{"formula": "PdSiS₃", "sg": "No. 12", "xc": "HSE06 hybrid DFT", "calculated energy gap [eV]": 2.3}
{"formula": "ordered Hg₀.₂Cd₀.₈Se", "sg": "No. 160", "xc": "HSE06+D3", "calculated energy gap [eV]": 1.0}
{"formula": "olivine-type calcium thiosilicate", "xc": "DD-RSH-CAM", "calculated energy gap [eV]": 5.3}
{"formula": "ordered GaAl₂O₅", "sg": "No. 58", "xc": "HSE06 hybrid DFT", "calculated energy gap [eV]": 5.7}
{"formula": "ordered Ba₀.₅Sr₀.₅ZrO₃", "sg": "No. 123", "xc": "HSE06 hybrid DFT", "calculated energy gap [eV]": 4.8}
{"formula": "UTiNb₂O₁₀", "sg": "No. 70", "xc": "HSE06 hybrid DFT", "calculated energy gap [eV]": 4.0}
{"formula": "BaCu2GeS4", "sg": "P3121", "xc": "HSEsol", "calculated energy gap [eV]": 2.5, "experimental value": "band gap = 2.49 eV (UV-vis diffuse reflectance)"}
{"formula": "Ag8In7RhTe8Se8", "sg": "C2", "xc": "HSE06 hybrid DFT", "calculated energy gap [eV]": 0.7}
{"formula": "Zn2SnSiN4", "sg": "Pmn21", "xc": "HSE06 hybrid DFT", "calculated energy gap [eV]": 2.6}
{"formula": "Ba₆Al₂O₈(O₂)", "sg": "No. 87", "xc": "HSE06 hybrid DFT", "calculated energy gap [eV]": 3.8}
{"formula": "ν-dysprosium orthoborate", "xc": "r2SCAN meta-GGA", "remark": "4f levels left out", "calculated energy gap [eV]": 6.2}
{"formula": "Pb18TiSiO22", "sg": "I4", "case": "no spin", "xc": "HSE06+D3", "calculated energy gap [eV]": 2.5}